{"formula": "Al2VO4", "sg": "P4122", "xc": "r2SCAN+U", "shear modulus [GPa]": 112, "Young's modulus [GPa]": 287}
{"formula": "Ga₂MoO₆", "sg": "#13", "xc": "r2SCAN", "density [g/cm³]": 5.40, "energy above competing phases [meV/atom]": 46, "cohesive energy [eV/atom]": 5.19}
{"formula": "Sr₃ScTiO₆", "sg": "#167", "xc": "r2SCAN", "volume [Å³/atom]": 13.8}
{"formula": "potassium monoferrite", "sg": "#58", "experiment": "KFeO2 (Pbca): ordered moment = 3.91 μB (for Fe, neutron powder diffraction)", "xc": "r2SCAN+U", "largest atomic moment [μB]": 3.71, "magnetisation [T]": 0.00, "lead of parallel spins over the best other order [meV per magnetic atom]": -308.5}
{"formula": "ringwoodite (dimagnesium silicate)", "case": "(100) facet", "xc": "r2SCAN", "surface energy [J/m2]": 1.61}
{"formula": "Cu₄AgZn₄Ga", "sg": "#83", "xc": "HSE06", "calculated band gap [eV]": 0.00}
{"formula": "ScZrMn₂Si₂", "sg": "#14", "xc": "r2SCAN", "largest atomic moment [μB]": 3.31, "magnetisation [T]": 0.00, "size of the spin polarisation at Fermi level [%]": 0.00, "lead of parallel spins over the best other order [meV per magnetic atom]": -92}
{"formula": "BaY₂SnSe₆", "sg": "#46", "xc": "r2SCAN", "energy of formation [eV/atom]": -1.72}
{"formula": "Ti₂CrSn₄", "sg": "#2", "xc": "r2SCAN", "density [g/cm³]": 6.89, "energy above competing phases [meV/atom]": 62, "cohesive energy [eV/atom]": 3.85, "states at Fermi level [per eV per atom]": 0.54}
{"formula": "(110)-oriented anti-Ruddlesden–Popper Ba₄As₂O surface", "sg": "#139", "case": "a different cut", "xc": "r2SCAN+rVV10", "remark": "may be polar", "surface energy [J/m2]": 1.01}
{"formula": "Ba₄ZnScOsMoO₁₂", "sg": "#186", "xc": "r2SCAN+U+rVV10", "bulk modulus [GPa]": 134}
{"formula": "Co₈Ge", "sg": "#139", "case": "double counting: fixed, bands: pbesol, kelvin: 600", "xc": "PBEsol+DMFT at 600 K with a fixed double counting", "magnetic ions' share of the states at the poorer edge of the gap by DMFT, taken as 0 if there is no gap or a wide band sets it [%]": 0.00}
{"formula": "LiNbFe₂P₂", "sg": "#51", "xc": "r2SCAN", "net moment [μB/atom]": 0.00}
{"formula": "CaPbMn2O6", "sg": "Pmc21", "xc": "r2SCAN+U", "density [g/cm³]": 6.81, "energy above competing phases [meV/atom]": 93, "states at Fermi level [per eV per atom]": 0.20}
{"formula": "Y₂ZrGeSe₆", "sg": "#11", "xc": "r2SCAN+rVV10", "net moment [μB/atom]": 0.00}
{"formula": "ArSe₂", "sg": "#191", "xc": "r2SCAN+rVV10", "energy of formation [eV/atom]": 0.14}
{"formula": "Ga₂SiO₃", "sg": "#1", "xc": "r2SCAN", "net moment [μB/atom]": 0.00}
{"formula": "Th₂COTe", "sg": "#119", "xc": "r2SCAN+rVV10", "volume [Å³/atom]": 22.1}
{"formula": "LaAgSb₂O₅", "sg": "#2", "xc": "r2SCAN+rVV10", "volume [Å³/atom]": 15.9}
{"formula": "YCu₃O₆", "sg": "#12", "xc": "r2SCAN", "energy of formation [eV/atom]": -1.35}
{"formula": "chromium antimony trisulfide", "sg": "#62", "xc": "r2SCAN", "net moment [μB/atom]": 0.60}
{"formula": "YCo2Cu3", "sg": "P6/mmm", "xc": "r2SCAN", "bulk modulus [GPa]": 130}
{"formula": "TiVO4", "sg": "Amm2", "case": "double counting: following, bands: r2scan, kelvin: 600", "xc": "r2SCAN+DMFT at 600 K", "magnetic ions' share of the states at the poorer edge of that gap [%]": 76}
{"formula": "GaMo3O6", "sg": "P-1", "case": "no spin", "xc": "r2SCAN", "density [g/cm³]": 6.37, "cohesive energy [eV/atom]": 5.55, "states at Fermi level [per eV per atom]": 0.205}